DFT results

compound & space group & case & theory & remark & result & expt. \\
\hline
LaIBr2 & #36 & - & HSE06+D3(BJ) & without LO-TO splitting & highest-frequency Γ mode without LO–TO splitting 169 cm⁻¹ & - \\
ordered Ba2Al0.5Ga0.5Te4 & #6 & - & r2SCAN & - & N(E) within ~0.4 eV of E_F 0.082 states/eV per atom; highest zone-center phonon frequency of the computed cell 333.2 cm⁻¹; enthalpy of mixing ΔH_mix from the P21/m end members Ba2AlTe4 and Ba2GaTe4 0.033 meV atom⁻¹ & - \\
Al4YMg & #164 & - & HSE06 & doubtful: it includes the strain energy of another functional's geometry & ΔH_f -0.3 eV/atom & - \\
ordered Ba0.5Sr0.5LuSe3 & #8 & - & r2SCAN & - & direction-averaged hole mass m_h (harmonic mean) 0.759 m₀ & - \\
PtBaSe & #194 & - & PET-OMAD-S (machine-learned potential) & - & bulk elastic modulus 69 GPa & - \\
zinc-blende InSb & F-43m & +2.4% uniaxial strain along [110] & SCAN & - & volume per atom 35 Å³/atom & unstrained InSb (F-43m): volume = 33.98 Å³/atom (diffraction) \\
IrPTe & #29 & - & BEEF-vdW & - & ΔH_f -0.4 eV/atom & - \\
tungsten digermanide & #139 & -0.75% uniaxial deformation along [100] & PET-OMAD-S (machine-learned potential) & - & softest optical mode frequency at q = 0 (negative if unstable) 168.9 cm⁻¹ & - \\
scheelite lutetium niobate & - & +1% biaxial strain in (001), no Poisson relaxation & PBEsol & without LO-TO splitting & highest-frequency Γ mode without LO–TO splitting 774 cm⁻¹ & - \\
AlLaSi & #109 & - & HSE03 & - & calculated bandgap energy 0.0 eV & - \\
Pd2Se2IBr3 & Pm & - & HSE06 & - & calculated bandgap energy 0.3 eV & - \\
GaAl2As3 & Pmn21 & - & revTPSS & - & calculated direct gap E_g,dir 1.362 eV & - \\
Ir2AsPO8 & #44 & - & rMS-RPBEl & - & volume per atom 10 Å³/atom & - \\
CaRuO4 & I41/a & -0.5% biaxial strain in the (001) plane & r2SCAN & - & largest on-site spin moment 0.906 μ_B; strain energy per atom 0.370 meV atom⁻¹; average in-plane stress (tensile positive) -0.933 GPa & - \\
SnZnMn & #129 & - & SevenNet-0 (machine-learned potential) & not the ground state & C44 23.37 GPa; ν_VRH 0.305; aggregate compressional wave velocity V_P 3.611 km s⁻¹; transverse elastic wave velocity in the polycrystal 1.912 km s⁻¹; Debye temperature from elastic constants 242.1 K & - \\
NiRh2Co & #119 & same cell size and shape as CoRh2Pt & AM05 & - & calculated bandgap energy 0.0 eV & - \\
Rh3Ge2 & #164 & - & PET-MAD-S 1.6 (machine-learned potential) & - & C44 94.21 GPa; ν_VRH 0.321; aggregate compressional wave velocity V_P 5.281 km s⁻¹; transverse elastic wave velocity in the polycrystal 2.712 km s⁻¹; Debye temperature from elastic constants 367.2 K & - \\
Ti2CN & #194 & - & MACE-MPA-0 (machine-learned potential) & - & volume per atom 10 Å³/atom & - \\
ordered Cs0.5Na0.5H & #160 & - & r2SCAN & - & density ρ 2.985 g cm⁻³; mean nearest-neighbour (NN) spacing 2.704 angstrom; unit-cell edge length a 3.838 angstrom; cell parameter along the c axis 20.66 angstrom; mean distance d_avg of the 6 nearest atoms from the Na site 2.604 angstrom & - \\
AlGa2Ta & #119 & - & r2SCAN & - & ΔH_f -0.3 eV/atom & - \\
GaAuZr & #216 & - & PBEsol & - & softest optical mode frequency at q = 0 (negative if unstable) 167.2 cm⁻¹; signed birefringence (n_ε − n_ω) 0.000 & - \\
Sc2SiGe & Amm2 & +1.12% shear strain between [010] and [001] & r2SCAN & - & N(E) within ~0.2 eV of E_F 0.469 states/eV per atom; average Fermi velocity 4.726 10⁵ m/s; strain energy per atom 0.469 meV atom⁻¹; shear component of the stress tensor 0.719 GPa & - \\
HfNb4 & R-3m & on the lattice of TiNb4 & HSE06 & without LO-TO splitting & highest-frequency Γ mode without LO–TO splitting 201 cm⁻¹ & - \\
F & C2/m & at 4.5 GPa & PBEsol+D3(BJ) & without LO-TO splitting & highest-frequency Γ mode without LO–TO splitting 925 cm⁻¹ & - \\